First-principles data

At the HSE06 level, the (100) surface of TaNb2Mo3 (space group Pmma) (9.1 Å film) shows a theoretical VBM–CBM gap of 0.00 eV.
At the HSE06 level, SrAuZn3 (space group I4mm) shows a theoretical VBM–CBM gap of 0.00 eV.
At the HSE06 level, the (110) surface of Sr4CaTe5 (space group I4/mmm) (6.6 Å film) shows a theoretical VBM–CBM gap of 2.86 eV.
At the HSE06+D3 level, a 2D form of HfSeH2 (space group R-3m) (2 layers) shows a theoretical VBM–CBM gap of 1.39 eV.
According to HSE06+D3, Bi2SSeI2 (space group Pm) has a theoretical VBM–CBM gap of 2.03 eV.
According to r²SCAN, HfSnS4 (space group Imma) has a theoretical VBM–CBM gap of 0.76 eV.
According to HSE06+D3, a 2D form of Sb2AsSe2 (space group C2/m) (2 layers) has a theoretical VBM–CBM gap of 0.92 eV.
According to HSE06, the (110) surface of MnPd3Al4 (space group P4/mmm) (4.2 Å film) has a theoretical VBM–CBM gap of 0.00 eV.
At the HSE06 level, the BaAuSn3(100) surface (space group I4mm) (5.0 Å film) shows a theoretical VBM–CBM gap of 0.00 eV.
According to MS-PBEl, the NbV2W3Mo6(010) surface (space group Cmmm) (4.7 Å film) has a theoretical VBM–CBM gap of 0.00 eV.
According to PBEsol0, Ga2VPO8 (space group P-4) has a theoretical VBM–CBM gap of 6.12 eV.
According to HSE06, Cu4ZnCoPb2Se8 (space group Amm2) has a theoretical VBM–CBM gap of 0.00 eV.
According to HSE06, the TiTa2W2Mo4(100) surface (space group C2/m) (12.8 Å film) has a theoretical VBM–CBM gap of 0.00 eV.
At the HSE12s level, the V4GeSiN2(11-20) surface (space group P-6m2) (7.3 Å film) shows a theoretical VBM–CBM gap of 0.00 eV.
According to PBEsol, AgBi2S3Cl (space group P21/m) has a theoretical VBM–CBM gap of 0.54 eV.
According to r²SCAN, a sheet of HfTaS2Te2 has a theoretical VBM–CBM gap of 0.00 eV.
According to HSE06, Be2HgZnTe2Se2 (space group Cm) has a theoretical VBM–CBM gap of 1.13 eV.
According to HISS, the BiGaO3(001) surface (space group Pcca) (19.8 Å film) has a theoretical VBM–CBM gap of 3.60 eV.
At the PBEsol level, the TiPtCuAl(110) surface (space group F-43m) (4.3 Å film) shows a theoretical VBM–CBM gap of 0.00 eV.
At the r²SCAN level, the (110) surface of TiNb (space group P4/mmm) (12.1 Å film) shows a theoretical VBM–CBM gap of 0.00 eV.
In experiments on bulk BaCu2Se2 (Pnma), the band gap is 1.63 eV (diffuse reflectance). At the r²SCAN level, the (001) surface of BaCu2Se2 (space group Pnma) (10.6 Å film) shows a theoretical VBM–CBM gap of 0.87 eV.
At the HSEsol level, the (110) surface of NaAuC2 (space group P4/mmm) (5.3 Å film) shows a theoretical VBM–CBM gap of 3.04 eV.
According to PBEsol, the Cu2SiSe3(010) surface (space group Imm2) (11.5 Å film) has a theoretical VBM–CBM gap of 0.00 eV.
At the BEEF-vdW level, HfZrTa2Si2 (space group I4mm) shows a theoretical VBM–CBM gap of 0.00 eV.
According to PBEsol, Ca2LaYGa4Si2Ge2 (space group C2/m) has a theoretical VBM–CBM gap of 0.00 eV.
According to HSE12, CaAuIn (space group Pnma) has a theoretical VBM–CBM gap of 0.00 eV.
At the HISS level, a (110) thin film of HfZrAg2 (about 7 Å thick, with Nb for the outermost Zr) shows a theoretical VBM–CBM gap of 0.00 eV.
According to HSE06+SOC, CrGe2F6 (space group P-1) has a theoretical VBM–CBM gap of 3.34 eV.
At the r²SCAN+SOC level, Mg2Y3Ag (space group P4/mmm) shows a theoretical VBM–CBM gap of 0.00 eV.
At the r²SCAN level, the Y2ScAu(010) surface (space group Imm2) (10.2 Å film) shows a theoretical VBM–CBM gap of 0.00 eV.
According to HISS, HfFe4Ge6 (space group I-42m) has a theoretical VBM–CBM gap of 0.82 eV.
At the HSE06 level, a sheet of PbFI (space group P4/nmm) (1 layer) shows a theoretical VBM–CBM gap of 3.21 eV.